Computed values

Q: What does r2SCAN+U give for Sr2CuO2Cl2 [I4/mmm]?
A: The lattice parameter a is 3.970 Å and the cell parameter along the c axis is 15.723 Å.
Experiment gives Sr2CuO2Cl2 (I4/mmm) a = 3.97 Å.

Q: What does r2SCAN+rVV10 give for rock salt TmTe [Fm-3m] (4f electrons not frozen in the core)?
A: The lattice parameter a is 6.207 Å.
Experiment gives TmTe (Fm-3m) a = 6.35 Å (NaCl structure).